First-principles data

We ran LDA on CrNiAs (space group P-62m) (remark: doubtful: it includes the strain energy of another functional's geometry) and found that its E<sub>form</sub> is -0.1 eV per atom. When GeSi<sub>5</sub>C<sub>6</sub> (space group P3m1) is calculated with GGA-PBEsol, the E<sub>form</sub> is -0.2 eV per atom. When PZT 50/50 (space group Imm2) is calculated with LAK, the E<sub>form</sub> is -2.8 eV per atom. We ran PW91 on InGaAl2P4 (space group P-4m2) (remark: doubtful: it includes the strain energy of another functional's geometry) and found that its E<sub>form</sub> is -0.5 eV per atom. When InSb<sub>3</sub>Se<sub>6</sub> (space group R3m) is calculated with r²SCAN (remark: doubtful: it includes the strain energy of another functional's geometry), the E<sub>form</sub> is -0.4 eV per atom. We ran MACE-MPA-0 (machine-learned potential) on Ca<sub>2</sub>TiSnO<sub>6</sub> (space group Amm2) and found that its E<sub>form</sub> is -2.8 eV per atom. When SnZnSeTe (space group R3m) is calculated with LDA (remark: doubtful: it includes the strain energy of another functional's geometry), the E<sub>form</sub> is -0.3 eV per atom. We ran GGA-PBEsol on Ga<sub>2</sub>NP (space group P-6m2) (remark: doubtful: it includes the strain energy of another functional's geometry) and found that its E<sub>form</sub> is 0.5 eV per atom. Experimentally, HfTiO4 (orthorhombic alpha-PbO2 type, disordered, Pbcn) has a formation enthalpy of -2034 kJ/mol (powder, 298 K, oxide-melt solution calorimetry with tabulated oxide enthalpies). When hafnium titanate (space group R-3m) is calculated with r²SCAN (remark: doubtful: it includes the strain energy of another functional's geometry), the E<sub>form</sub> is -3.4 eV per atom. When Ti<sub>2</sub>Co<sub>3</sub>Ag (space group R-3m) is calculated with optB88-vdW (remark: doubtful: it includes the strain energy of another functional's geometry), the E<sub>form</sub> is 0.0 eV per atom. We ran GGA-PBEsol on BaEuHf<sub>2</sub>O<sub>6</sub> (space group P4/mmm) and found that its E<sub>form</sub> is -3.4 eV per atom. When Pb<sub>4</sub>AlGa<sub>3</sub>Si<sub>4</sub>H<sub>4</sub> (space group P3m1) is calculated with GGA-PBE (remark: doubtful: it includes the strain energy of another functional's geometry), the E<sub>form</sub> is 0.3 eV per atom. We ran BLYP on Zr<sub>3</sub>Sn<sub>3</sub>N<sub>8</sub> (space group R3) (remark: doubtful: it includes the strain energy of another functional's geometry) and found that its E<sub>form</sub> is -0.7 eV per atom. When Hf2ZrC2N (space group P3m1) is calculated with SCAN (remark: doubtful: it includes the strain energy of another functional's geometry), the E<sub>form</sub> is -1.4 eV per atom. We ran GGA-PBEsol on Au3Sn2Sb2 (space group Cm) and found that its E<sub>form</sub> is -0.1 eV per atom. We ran r²SCAN+D3(BJ) on ReS8TaW2 (space group P2/m, monoclinic) and found that its E<sub>form</sub> is -0.7 eV per atom.